1. θ-AlF3: r2SCAN B_0 118 GPa [expt.: AlF3 (R-3c): bulk modulus = 53.06 GPa (powder, 295 K, diamond-anvil X-ray diffraction)]
2. CaSnWO6 [No. 149]: r2SCAN B_0 106 GPa
3. ordered InAs0.5P0.5 [No. 156]: r2SCAN+rVV10 B_0 65 GPa
4. Co5Ir [No. 189]: r2SCAN B_0 245 GPa
5. CdAu2SnS4 [No. 51]: r2SCAN B_0 64 GPa
6. Hf5Ta7C8 [No. 160]: r2SCAN B_0 250 GPa
7. Pd2PtCdIn2 [No. 26]: PBEsol B_0 146 GPa
8. ordered Cs2CdGe0.5Si0.5Te4 [No. 9]: r2SCAN+rVV10 B_0 19 GPa